WC predicts that Al3As2P [I-4m2, #119] (+1.6% biaxial strain in the (110) plane) has a calculated electronic band gap of 1.17 eV.
r²SCAN gives Cu2In [Cmcm] (+0.5% biaxial strain in the (001) plane) a maximum first-shell In–neighbour separation r_max of 3.422 angstrom and a (001) out-of-plane strain of -0.507 %.
HSE06+D3(BJ) predicts that β-As2Te3 (+1.6% biaxial strain in the (0001) plane, other dimensions held) has a calculated minimum direct energy gap of 0.273 eV, an energy relative to the unstrained structure of 5.659 meV/atom and a mean in-plane stress σ_∥ (positive = tensile) of 2.101 GPa. Experiment gives unstrained As2Te3 (C2/m) a band gap of 1.0 eV (298 K).
r²SCAN predicts that In2SSnTe2 [P3m1, #156] has a lowest optical phonon frequency at Γ (imaginary shown as negative) of 40.67 cm-1.
r²SCAN predicts that fluorite-type In2Pt (+2.4% biaxial strain in the (111) plane) has a cell volume per atom of 22.4 Å³ per atom. In experiments on unstrained In2Pt (Fm-3m), the volume is 21.37 Å³/atom (diffraction).
GGA-PBEsol predicts that Hg5Se2Te3 [R3m] has a B_0 of 45 GPa.
LDA predicts that BaAuCuGe2 [I-4m2] has a mean density of states in a window of roughly ±0.2 eV centred on E_F of 0.384 states/eV per atom.
PET-OMat-S (machine-learned potential) gives D019 Fe3Ga [P63/mmc, #194] (remark: without LO-TO splitting) a highest phonon wavenumber at q = 0 (without LO–TO splitting) of 282 cm-1.
r²SCAN gives ordered Mg0.5Cd0.5S [R3m, #160] a ρ_calc of 3.476 g/cm³, a nearest-neighbor distance averaged over all atoms of 2.471 angstrom, a lattice constant a of 4.080 angstrom, a lattice constant c of 19.97 angstrom and a min. NN distance for Cd of 2.531 angstrom.
r²SCAN gives MgSSeZn [P1, #1] (-1.2% biaxial strain in the (001) plane) a lattice constant a of 3.801 angstrom, a lattice parameter b of 6.158 angstrom, a lattice constant c of 7.741 angstrom, a ρ_calc of 3.798 g/cm³, a nearest-neighbor distance averaged over all atoms of 2.393 angstrom and a minimum first-shell distance around S of 2.314 angstrom.
PET-OMat-S (machine-learned potential) gives Hg3Se2Te [Pmm2, #25] a formation energy per atom of -0.18 eV/atom.
LDA gives BaF6Ge [R-3, #148] an electron effective mass m* of 0.63 mₑ.
HSE gives CaFH3K2 [Immm, #71] (-0.5% biaxial strain in the (001) plane) (remark: without LO-TO splitting) a highest phonon wavenumber at q = 0 (without LO–TO splitting) of 1275 cm-1.
MACE-MPA-0+D3(BJ) (machine-learned potential) predicts that potassium aluminum indium oxide (K2AlInO4) [P2/m, #10] (remark: without LO-TO splitting) has a highest phonon wavenumber at q = 0 (without LO–TO splitting) of 545 cm-1.
LDA predicts that As3Ga7Sb4 [R3m, #160] (remark: doubtful: it includes the strain energy of another functional's geometry) has a formation energy per atom of -0.17 eV/atom.
PBEsol+U predicts that zinc zirconium fluoride (ZnZrF6) [R-3, #148] has a calculated electronic band gap of 7.02 eV.
HISS gives BrC2ILa2N4 [Pm, #6] a calculated electronic band gap of 4.27 eV.
EAM (force field) predicts that the Mg-Zr compound Mg3Zr2 [R-3m, #166] (+3% biaxial strain in the (0001) plane) (remark: without LO-TO splitting) has a highest phonon wavenumber at q = 0 (without LO–TO splitting) of 270 cm-1.
HSE predicts that Au2AgZn [Fm-3m] (at 16 GPa) has a mean density of states in a window of roughly ±0.2 eV centred on E_F of 0.214 states/eV per atom and a mean Fermi velocity ⟨v_F⟩ of 16.72 10⁵ m/s.
r²SCAN predicts that the Ti-Ir-Ga compound Ti3Ir2Ga3 [P-62m, #189] has a ρ_calc of 9.733 g/cm³, a nearest-neighbor distance averaged over all atoms of 2.656 angstrom, a lattice constant a of 7.003 angstrom, a lattice constant c of 2.961 angstrom and an average distance from the Ir site to its 9 nearest neighbors of 2.650 angstrom.
GGA-PBEsol predicts that B2GaInN3Sb [Cm, #8] has a lowest optical phonon frequency at Γ (imaginary shown as negative) of 29.98 cm-1.
r²SCAN+D3(BJ) predicts that barium nitride (BaN6) [Fddd, #70] has a cell volume per atom of 17.0 Å³ per atom.
r²SCAN predicts that TbFe2B2 [I4/mmm] (remark: doubtful: it relaxed to a cell whose proportions differ from the given one's by over 8%) has a mean density of states in a window of roughly ±0.2 eV centred on E_F of 1.222 states/eV per atom, a spin polarization near the Fermi level of -70.03 % and a largest on-site spin moment of 6.128 μB.
rVV10 predicts that indium zirconium fluoride (In2ZrF6) [P-3m1, #164] (-3.6% biaxial strain in the (0001) plane) has an energy relative to the unstrained structure of 6.760 meV/atom and a mean in-plane stress σ_∥ (positive = tensile) of -1.758 GPa.